According to DFT-PBEsol, monoclinic LuScGe₂O₇ (C2) has an elastic Debye temperature of 418.4 K.

At the r²SCAN+D3(BJ) level, MgAg2SiS4 (I-42m) shows a volume of 21.3 Å³/atom.

According to DFT (LDA), cubic MoW₃O₈ (Pm3̄m) (remark: doubtful: a missing or small moment may come from starting with too little spin, or none) has a largest spin moment on one atom of 1.253 μB.

At the MS-PBEl level, orthorhombic Ga₃SbNAs₃ (Pmm2) shows a density of states within about 0.2 eV of the Fermi level of 0.436 states/eV per atom.

According to DFT-HSE06, Rb3AgI2 (Immm) (remark: without LO-TO splitting) has a highest zone-center phonon of 70 cm-1.

At the WC level, orthorhombic Zr₂ZnAl (Cmmm) shows a density of states within about 0.2 eV of the Fermi level of 0.705 states/eV per atom and a mean Fermi velocity of 3.507 10⁵ m/s.

According to DFT-r2SCAN, tetragonal IrNiSn₄ (P4/mmm) has a calculated band gap of 0.00 eV.

At the DFT-PBEsol level, orthorhombic CdHg₂ZnSTe₃ (Amm2) shows a calculated band gap of 0.00 eV.

At the DFT-r2SCAN level, La4Au3Li (P4/mmm) shows a density of states within about 0.2 eV of the Fermi level of 0.841 states/eV per atom, a shear modulus (Hill average) of 17.12 GPa, a Young's modulus (Hill average) of 45.67 GPa, an elastic constant C11 of 74.12 GPa, an elastic constant C12 of 38.27 GPa and an elastic constant C13 of 34.40 GPa.

According to DFT-r2SCAN, rhombohedral HfSeH₂ (R3m) has a density of 9.063 g/cm³, a mean distance to the nearest neighbour of 2.161 Å, a lattice constant a of 3.467 Å, a lattice constant c of 13.70 Å and a mean distance from the Se site to its 14 nearest neighbours of 2.868 Å.

According to DFT-r2SCAN, rhombohedral NaAg₂AlF₆ (R3̄) (remark: doubtful) has a hole mass (harmonic mean over directions) of 5.353 m_e.

At the DFT-HSE06 level, rhombohedral NaLi₂AlF₆ (R3̄) shows a calculated band gap of 9.92 eV.

According to PET-MAD-S 1.6 (machine-learned potential), tetragonal RbKAg₂Se₂ (P4mm) has a formation energy of -0.80 eV/atom.

According to DFT-r2SCAN, trigonal TaTi₃Sb₂P₂ (P3m1) (fixed ZrTi₃Sb₂P₂ cell) has a lowest optical phonon at the zone centre (negative if imaginary) of 85.20 cm⁻¹.

According to DFT-PBEsol, cubic YGaF₆ (Fm3̄m) has a bulk modulus of 95 GPa.

At the PET-MAD-S 1.6 (machine-learned potential) level, YGaN2 (P2/m) shows a formation energy of -0.98 eV/atom.

At the DFT-HSE06 level, monoclinic Au₂Al₂SSe₃ (C2) shows a density of 6.252 g/cm³, a mean distance to the nearest neighbour of 2.372 Å, a lattice constant a of 12.07 Å, a lattice constant b of 6.008 Å, a lattice constant c of 6.037 Å and a β of the conventional cell of 119.6 °.

In experiments on ZnSnP2 (I-42d), a = 5.65, c = 11.3 Å and the density is 4.527 g/cm³ (chalcopyrite, X-ray). At the DFT-PBEsol level, chalcopyrite ZnSnP2 (I-42d) shows a lattice constant a of 5.623 Å, a lattice constant c of 11.28 Å, a density of 4.581 g/cm³, a mean distance to the nearest neighbour of 2.401 Å, a shortest distance from Sn to its first shell of neighbours of 2.518 Å and a longest distance from Sn to its first shell of neighbours of 2.518 Å.

According to DFT-HSE06, rhombohedral barium bismuth oxide (R3̄) (ε_biax = +2.25% in the (112̄0) plane, all other strains zero) (remark: doubtful: the cells may differ in a second way, such as a distortion that only some of them made, so their differences needn't come from the stated change) has a calculated band gap of 0.90 eV.

At the DFT-HSE06 level, hexagonal TaRu₃ (P6₃/mmc) shows a density of states within about 0.2 eV of the Fermi level of 0.784 states/eV per atom.

According to DFT-PBEsol, monoclinic Ge₆S₅Te (C2/m) has a lowest optical phonon at the zone centre (negative if imaginary) of -103.4 cm⁻¹.

When VB (CrB type, Cmcm) is measured, the density is 5.44 g/cm³ (pycnometry). According to DFT-r2SCAN, tetragonal vanadium monoboride (I4₁/amd) has a density of 5.721 g/cm³, a mean distance to the nearest neighbour of 2.011 Å, a lattice constant a of 2.988 Å, a lattice constant c of 16.05 Å and a shortest distance from V to another atom of 2.224 Å.

In experiments on HgSe (F-43m), the volume is 27.98 Å³/atom (diffraction). According to DFT-r2SCAN, HgSe (Pmmn) has a volume of 30.8 Å³/atom.

At the DFT-HSE06 level, Li2O (Fm-3m) (+1% uniaxial strain along [001]) shows a calculated smallest direct gap of 6.979 eV.

In experiments on SnCu (P63/mmc), the volume is 19.33 Å³/atom (diffraction). According to DFT (LDA), SnCu (P6/mmm) has a volume of 18.1 Å³/atom.

According to DFT-PBEsol, rhombohedral Li₄CdN₂ (R3̄m) has a hole mass (harmonic mean over directions) of 1.163 m_e, a shear modulus (Hill average) of 43.96 GPa, a Young's modulus (Hill average) of 108.3 GPa, an elastic constant C11 of 122.9 GPa and an elastic constant C12 of 24.48 GPa.

According to DFT-PBEsol, hexagonal gallium(II) oxide (P6₃mc) has a density of states within about 0.2 eV of the Fermi level of 0.356 states/eV per atom, a mean Fermi velocity of 5.348 10⁵ m/s and an energy relative to the Immm structure of 512.2 meV/atom.

At the AM05 level, monoclinic CsKH₂S₂ (Pm) (ε_biax = +2% in the (100) plane, all other strains zero) shows a calculated smallest direct gap of 2.983 eV.

At the DFT-r2SCAN level, trigonal CaTlO₆I (P312) shows a formation energy of -1.20 eV/atom.

According to r²SCAN+D3(BJ), orthorhombic AgNCO (Cmcm) (remark: without LO-TO splitting) has a highest zone-center phonon of 2182 cm-1.

According to PET-OMat-S (machine-learned potential), trigonal AlB₃P₂As₂ (P3m1) has a volume of 14.6 Å³/atom.

At the DFT-PBEsol level, rhombohedral BiGaF₆ (R3̄) (fixed BiInF₆ cell) (remark: doubtful: a control may not isolate what it is meant to, or may not be quite as described) shows a mean electronic relative permittivity of 2.447.